Computed values

With GGA-PBE, we obtain for LiPd2BiO4 (space group P4/nmm, #129) a lattice constant a of 6.986 Å, a lattice constant c of 4.420 Å, a density of 7.586 g/cm³, a mean distance to the nearest neighbour of 2.018 Å and a mean distance from Bi to its 4 nearest neighbours of 2.265 Å. Experimentally, LiPd2BiO4 (P4/nmm) has a = 6.911, c = 4.356 Å (diffraction).
Calculations on Li substituting for Mg (site 1 of 7) in BaMg14Ga (space group Amm2) (1 in 28) with SevenNet-l3i5 (machine-learned potential) yield a substitution energy of -0.09 eV.
With PET-OMat-S (machine-learned potential), we obtain for the CoAg(11-20) surface (space group P-6m2, #187) (6.7 Å film) a surface energy of 0.95 J/m².
With GGA-PBEsol, we obtain for the ordered Ga0.4In0.6As(11-20) surface (space group R3m, #160) (6.3 Å film) a surface energy of 0.59 J/m².
Calculations on the (11-20) surface of Na2Li2TeSe (space group R3m) (9.4 Å film) with PBEsol+D3(BJ) (remark: doubtful: it includes the strain energy of another functional's geometry) yield a surface energy of 0.48 J/m².
With GGA-PBE, we obtain for the CaMgTe2(11-20) surface (space group P3m1, #156) (4.7 Å film) an ionization energy of 4.90 eV.
With DFT-LDA, we obtain for a neutral Zn vacancy in spinel ZnIn2O4 (space group Fd-3m) (28-atom cell) (remark: doubtful) a net spin moment of the cell of 2 μB and a largest spin moment on one atom of 0.355 μB.
With EAM (force field), we obtain for Pt2Au (space group C2/c, #15) a volume of 15.6 Å³ per atom.
With PBE+D3(BJ), we obtain for the potassium metaantimonate(11-20) surface (space group R-3, #148) (5.5 Å film) an ionization energy of 5.92 eV.
With DFT-LDA, we obtain for the InGaAlAs3(11-20) surface (space group P3m1, #156) (6.2 Å film) an electron affinity of 4.91 eV.
Calculations on the ilmenite-type magnesium titanium trioxide(0001) surface (9.4 Å film) with r²SCAN yield a surface energy of 2.13 J/m².
Calculations on the TiTaGe2Si2(1 0 0) surface (space group C2, #5) (4.3 Å film) with GGA-PBEsol yield a work function of 4.41 eV.
Calculations on the matlockite PbFCl(1 0 0) surface (space group P4/nmm, #129) (8.0 Å film) with GGA-PBE yield a calculated smallest direct gap of 3.849 eV. As measured, bulk PbFCl (P4/nmm) has an optical gap of 4.59 eV (single crystal, transmission edge).
With GGA-PBE, we obtain for a neutral Zn-on-Be antisite in BeZn3S4 (space group R3m) (32-atom cell, from the pure elements) (remark: doubtful: it includes the strain energy of another functional's geometry) a formation energy of 0.31 eV.
Calculations on the Si2CGe(11-20) surface (space group P3m1, #156) (5.3 Å film) with PET-OMat-S (machine-learned potential) yield a surface energy of 1.01 J/m².
With GGA-PBEsol, we obtain for a (0001)-oriented film of elemental ruthenium (about 8 Å thick, with Fe for the outermost Ru) a magnetic moment of 1.18 μB per atom.
With r²SCAN, we obtain for the ordered Zr0.5Ti0.5N(11-20) surface (space group R-3m, #166) (7.8 Å film) a surface energy of 2.74 J/m².
With GGA-PBEsol, we obtain for the ditantalum pentoxide(0 1 0) surface (space group Cmmm, #65) (6.5 Å film) an ionization energy of 5.64 eV.
With GGA-PBE, we obtain for the WMoN(1 1 0) surface (space group P2/m, #10) (9.9 Å film) a surface energy of 2.26 J/m².
With GGA-PBE, we obtain for the CuAlH4(1 0 0) surface (space group Cmmm, #65) (5.9 Å film) an ionization energy of 4.72 eV.
With PET-OMAD-S (machine-learned potential), we obtain for Ta2Nb4C3 (space group C2/m, #12) a shear modulus (Hill average) of 81.33 GPa and a Young's modulus (Hill average) of 215.1 GPa.
Calculations on VWSi4 (space group Cmmm, #65) with GGA-PBEsol yield a lowest optical phonon at the zone centre (negative if imaginary) of 177.3 cm⁻¹.
Calculations on Ba3SrZr4O12 (space group Pm, #6) with GGA-PBE yield a mean distance from Sr to its 8 nearest neighbours of 2.855 Å and a mean distance from Ba to its 8 nearest neighbours of 2.911 Å.
With HSE06@PBE, we obtain for an atomically thin sheet of ordered In0.5Ga0.5Se (space group R3m, #160) (1 layer) (remark: doubtful) an electron affinity of 4.10 eV.